DFT results

When the rhombohedral K4ZnP2(11-20) surface (R-3m) (8.5-Å-thick slab) is calculated with HSE06@PBE, the calculated E_gap is 0.87 eV.

We ran DFT-PBEsol on neutral nickel on the antimony site in half-Heusler ScNiSb (F-43m) (24-atom simulation cell, with respect to the elemental phases) and found that its formation energy is 3.79 eV.

In the lab, Ag (Fm-3m) shows a = 4.086 Å (fcc, 298 K). When Ag (Fm-3m) is calculated with DFT-PBEsol, the a-axis lattice constant is 4.056 Å.

We ran DFT-PBE on a thin film exposing the (100) face of KAlF4 (slab thickness of about 7 Å, indexed in the ordered cell, F atoms nearest the surface replaced with Cl) and found that its CBM depth below vacuum is 2.68 eV.

We ran DFT-PBEsol on a barium atom occupying a lanthanum lattice site in tetragonal LaAl6 (P4/nbm) (1-in-4 replacement) and found that its substitution energy E_sub is 1.24 eV.

In the lab, bulk InTe (tetragonal TlSe-type, I4/mcm) shows a band gap of 0.4 eV (77 K, scanning tunnelling spectroscopy). We ran DFT-PBE on the tetragonal InTe(100) surface (4.3-Å-thick slab) and found that its calculated direct gap Eg,dir is 0.799 eV.

When a vanadium atom occupying a tantalum lattice site in trigonal TaCrMoC3 (P3m1) (+1% equibiaxial strain parallel to (0001), V doping level 25%) is calculated with optB88-vdW, the density of electronic states g(E) within roughly 0.4 eV on either side of the Fermi level is 0.534 states/eV per atom, the degree of spin polarisation around EF is 11.08 %, the total magnetic moment per cell is 5.993 μ_B and the maximum spin magnetic moment on a single atom is 1.797 μ_B.

We ran DFT-PBEsol on a freestanding sheet of GeS2 and found that its CBM depth below vacuum is 4.16 eV.

We ran DFT-r2SCAN on cubic TaNb (Pm-3m) and found that its V/N is 18.2 A^3/atom.

When ZrGe2 (Cmcm) is calculated with DFT-PBEsol, the density of electronic states g(E) within roughly 0.2 eV on either side of the Fermi level is 0.250 states/eV per atom.

We ran DFT-PBEsol on the orthorhombic PtNi2Al3(100) surface (Cmmm) (8.3-Å-thick slab) and found that its density of electronic states g(E) within roughly 0.2 eV on either side of the Fermi level is 0.440 states/eV per atom.

When the (110) surface of GaP (F-43m) is measured, the surface energy is 1.9 J/m² (zinc-blende, (110) face). We ran RPBE on the (110) surface of zinc-blende GaP (F-43m) (3.8 Å film) and found that its surface energy σ is 0.46 J/m^2.

When the baddeleyite-type TaNO(001) surface (7.6-Å-thick slab) is calculated with DFT (LDA), the CBM depth below vacuum is 5.42 eV.

We ran DFT-PBE on a sulfur atom occupying a chlorine lattice site in hexagonal HCdOCl (P63mc) (1-in-8 replacement) and found that its total magnetic moment per cell is 0.999 μ_B and its maximum spin magnetic moment on a single atom is 0.415 μ_B.

We ran rev-vdW-DF2 on a freestanding sheet of monoclinic WMoS2Te2 (Cm) (2 monolayers) and found that its orientationally averaged effective hole mass (harmonic average) is 1.816 m_0.

When hexagonal Pt6GeGaSi (P-6) is calculated with DFT-PBEsol, the E_form is -0.51 eV atom⁻¹.